Calculated properties

Within r2SCAN+D3(BJ), mercury sulfide (HgS) [P3121] (remark: doubtful) is found to have a formation enthalpy of -0.13 eV atom⁻¹. As measured, HgS (P3121) has a formation enthalpy of -58.2 kJ/mol (α (cinnabar), 298 K).
cadmium metavanadate (CdV2O6) [Amm2] was studied in GGA-PBEsol, where its V/N equals 17.1 Å³/atom. As measured, CdV2O6 (C2/m) has a volume of 12.01 Å³/atom (diffraction).
YTaN2 [P63/mmc] was studied in HSE, where its calculated band-gap energy equals 0.00 eV.
Within EAM (force field), σ-AlTa2 [P42/mnm] (+1% uniaxial strain along [100]) is found to have a V/N of 18.2 Å³/atom.
Within LDA, SnGeS3 [P-31m] is found to have a density of electronic states g(E) within roughly 0.2 eV on either side of the Fermi level of 0.397 states/eV per atom.
Fe2TiB4 [Immm] (on the lattice of TiIr2B4) was studied in GGA-PBEsol (remark: doubtful), where its density of electronic states g(E) within roughly 0.2 eV on either side of the Fermi level equals 0.729 states/eV per atom.
Ni4PdCo [C2/m] was studied in GGA-PBEsol, where its K_0 equals 224 GPa.
Within SCAN+rVV10, Pt5Pd4Mn4 [I4/m] is found to have a calculated band-gap energy of 0.00 eV.